Simulation summary

formula & symmetry & expt. & theory & volume [Å³/atom] \\
\hline
Ga2BaSiS6 & P1, #1 & - & r2SCAN+rVV10 & 22.7 \\
Ni2MgCaN2 & P-4m2, #115 & - & r²SCAN & 13.2 \\
BaH2S2 & R-3m, #166 & - & r2SCAN+rVV10 & 21.4 \\
SnRuY2 & Fm-3m, #225 & - & r²SCAN & 23.2 \\
UBaNa2OS4 & P4/m, #83 & - & r²SCAN & 23.4 \\
MnI2 & P-3m1, #164 & - & r2SCAN+rVV10 & 33.4 \\
SnYTe & P4/nmm, #129 & - & r²SCAN & 28.3 \\
LiNbO3-type FeGaO3 & R3c & - & r2SCAN+U & 9.9 \\
PtRb2H6 & Fm-3m, #225 & - & r²SCAN & 17.1 \\
Pt3SiH3 & P-3m1, #164 & - & PBEsol & 10.1 \\
FeCaLiAs2 & P2_1/c, #14 & - & HSE06 & 20.9 \\
Pb2SrF6 & I4/mmm, #139 & - & r²SCAN & 16.9 \\
VMgCuO4 & Cmcm, #63 & - & r²SCAN & 11.0 \\
AgHg2AlSe4 & I-42m & - & r2SCAN+D4 & 26.7 \\
Bi3CuPt3Mg2 & P3m1, #156 & - & r2SCAN+rVV10 & 21.6 \\
ZnSb2 & P43212 & - & r2SCAN+rVV10 & 26.8 \\
AuKBr4 & I4/mcm, #140 & AuKBr4 (P21/c): volume = 31.79 Å³/atom (293 K, diffraction) & r2SCAN+rVV10 & 32.5 \\
KNa2AlF6 & Fm-3m & - & r2SCAN+rVV10 & 14.8 \\
α-CdSO4 & Pmn2_1, #31 & volume = 12.12 Å³/atom (diffraction) & r²SCAN & 12.2 \\
CuPdCaGe2 & I-4m2, #119 & - & PBEsol & 17.7 \\
AlTc2Si & Fm-3m, #225 & - & PBE & 13.5 \\
SrBC3N3 & R-3c, #167 & - & r²SCAN & 14.2 \\
AlTi3H & Pm-3m, #221 & - & r²SCAN & 13.5 \\
CrAuS2 & R-3m, #166 & CrAuS2 (R3m): volume = 18.78 Å³/atom (diffraction) & r²SCAN & 19.3 \\